Computed values

At the rVV10 level, monoclinic HfZrSnS6 (hafnium zirconium tin sulfide) [Cm] (remark: without LO-TO splitting) shows a maximum zone-center phonon frequency (no LO-TO splitting) of 320 cm⁻¹.

According to BLYP, rhombohedral Mg3ZnGe2O8 [R-3m] has a calculated min. direct gap of 2.666 eV.

At the r2SCAN+D3(BJ) level, rhombohedral SiSTe [R-3m] (-1.5% biaxial strain in the (0001) plane) shows a D(E) averaged from about 0.2 eV below to about 0.2 eV above E_F of 0.309 states/eV per atom, a strain energy per atom of 5.924 meV atom⁻¹ and an average in-plane stress (σ_xx + σ_yy)/2 (tensile > 0) of -2.764 GPa.

At the vdW-DF-C09 level, Mg2La2Pd [I4/mmm] (+3% biaxial strain in the (001) plane) shows a volume of 26.8 Å³ per atom.

At the r2SCAN+D3(BJ) level, cinnabar (mercury sulfide) (+1.6% biaxial strain in the (11-20) plane, other dimensions held) shows a strain energy per atom of 2.130 meV atom⁻¹ and an average in-plane stress (σ_xx + σ_yy)/2 (tensile > 0) of 0.845 GPa.

At the r2SCAN level, orthorhombic InGaAl3P5 (indium gallium aluminum phosphide) [Imm2] (+1% biaxial strain in the (001) plane, other dimensions held) shows a strain energy per atom of 2.529 meV atom⁻¹ and an average in-plane stress (σ_xx + σ_yy)/2 (tensile > 0) of 1.849 GPa.

According to PBEsol, orthorhombic Pb4SnS3Se2 [Imm2] (-1% biaxial strain in the (100) plane) has a strain energy per atom of 1.792 meV atom⁻¹ and an average in-plane stress (σ_xx + σ_yy)/2 (tensile > 0) of -1.103 GPa.

Experimentally, MgCuSb (F-43m) has a volume of 19.55 Å³/atom (diffraction). At the BEEF-vdW level, half-Heusler MgCuSb [F-43m] shows a volume of 20.7 Å³ per atom.

At the r2SCAN+rVV10 level, IrPt2 [Immm] shows a D(E) averaged from about 0.2 eV below to about 0.2 eV above E_F of 1.545 states/eV per atom and a ⟨v_F⟩ of 3.898 10⁵ m/s.

According to r2SCAN, orthorhombic SnGe2Si5 [Pmm2] (-1.2% biaxial strain in the (100) plane) has a lattice parameter along the a axis of 4.002 angstrom, a b-axis length of 3.935 angstrom, a lattice constant c of 11.16 angstrom, a ρ_calc of 3.820 g cm⁻³, a mean nearest-neighbour distance of 2.403 angstrom and a shortest Ge–X distance (X in the first shell) of 2.395 angstrom.

According to SOGGA, cubic CaMgAgEu intermetallic [F-43m] (remark: not the ground state) has a D(E) averaged from about 0.2 eV below to about 0.2 eV above E_F of 1.520 states/eV per atom, a ⟨v_F⟩ of 2.454 10⁵ m/s, a DOS spin polarization near E_F of 45.61 % and a maximum site-projected spin moment of 6.576 μB.

At the r2SCAN level, tetragonal MoPt4 intermetallic [I4/m] (-1% biaxial strain in the (001) plane) shows a D(E) averaged from about 0.2 eV below to about 0.2 eV above E_F of 0.873 states/eV per atom, a strain energy per atom of 3.726 meV atom⁻¹ and an average in-plane stress (σ_xx + σ_yy)/2 (tensile > 0) of -3.989 GPa.

According to r2SCAN, tetragonal TiHfCu2Ge4 (titanium hafnium copper germanide) [P4mm] (on the lattice of TiTaCu2Ge4) has a bulk resistivity at room temperature of 24.7 μΩ-cm.

At the r2SCAN level, triclinic Li2AcAlTeSe2S [P1] shows a mean high-frequency relative permittivity of 5.833 and a directionally averaged long-wavelength refractive index of 2.415.

Experimentally, unstrained AgAlS2 (chalcopyrite, I-42d) has a band gap of 3.13 eV. According to DD-PBE0, chalcopyrite silver aluminium sulfide (+2.4% biaxial strain in the (001) plane, other dimensions held) has a calculated electronic band gap of 3.08 eV.

According to PBEsol, PtPdNi2Si2 [P4mm] (+0.8% uniaxial strain along [001]) has a volume of 12.5 Å³ per atom.